Simulation summary

r2SCAN meta-GGA gives the (01-12) facet of Th2Mn3Al (R-3m, rhombohedral) an E_surf of 1.46 J m⁻².

r²SCAN+rVV10 predicts that BaBi3Te3IF4 (P3m1, trigonal) has a formation energy per atom of -1.61 eV atom⁻¹.

r2SCAN meta-GGA predicts that TiTaCr (Cmmm, orthorhombic) has a formation energy per atom of 0.11 eV atom⁻¹.

r2SCAN meta-GGA predicts that TiFe3As4 (Pm, monoclinic) has a net magnetic moment μ of 0.00 μB per atom.

r²SCAN+U predicts that HfTiF7 (Amm2, orthorhombic) has a formation energy per atom of -3.85 eV atom⁻¹.

r2SCAN meta-GGA predicts that ScIr2 (P63/mmc, hexagonal) has a volume per atom of 16.6 Å³/atom. When ScIr2 (Fd-3m) is measured, the volume is 16.53 Å³/atom (diffraction).

r2SCAN meta-GGA predicts that Ta2Fe3Ge (P63/mmc, hexagonal) has a net magnetic moment μ of 0.00 μB per atom.

r²SCAN+U predicts that orthorhombic CuGeO3 has a maximum atomic magnetic moment μ_max of 0.73 μ_B, a magnetisation μ_0M of 0.00 T and an energy change from FM to the most stable non-FM ordering of -15 meV per magnetic atom.

r2SCAN meta-GGA predicts that Ca3Sn (Pnma, orthorhombic) has a crystal density of 3.12 g cm⁻³, a ΔE vs. competing phases of 48 meV/atom, an atomization energy per atom of 2.90 eV atom⁻¹ and a density of states at the Fermi level of 0.05 per eV per atom.

r²SCAN+DMFT at 600 K with a fixed double counting gives Er4MgCo (F-43m, cubic) (remark: 4f levels left out) a magnetic-ion contribution to the states at the poorer edge of the DMFT gap (0 if there is no gap or a wide band sets it) of 0.00 %.

r2SCAN meta-GGA gives MnFeSc2O6 (P31m) a volume per atom of 11.0 Å³/atom.

r²SCAN+rVV10 predicts that CuSbTe2 (R-3m, rhombohedral) has a crystal density of 7.27 g cm⁻³, a ΔE vs. competing phases of 92 meV/atom, an atomization energy per atom of 3.00 eV atom⁻¹ and a density of states at the Fermi level of 0.33 per eV per atom.

r2SCAN meta-GGA predicts that Cr2CoNi2Be20Al5 (I-4m2, tetragonal) has a volume per atom of 9.2 Å³/atom.

r²SCAN+rVV10 predicts that Bi3NbO5 (P-1) has a volume per atom of 17.5 Å³/atom.

r2SCAN meta-GGA predicts that SrSc2O2 (P4/mmm) (remark: the magnetic order is undecided) has a maximum atomic magnetic moment μ_max of 0.10 μ_B, a magnetisation μ_0M of 0.00 T, an absolute DOS spin polarization at E_F of 0.00 % and an energy change from FM to the most stable non-FM ordering of 0.0 meV per magnetic atom.

r²SCAN+rVV10 predicts that La2Th2Pu (R-3m, rhombohedral) has a formation energy per atom of 0.03 eV atom⁻¹.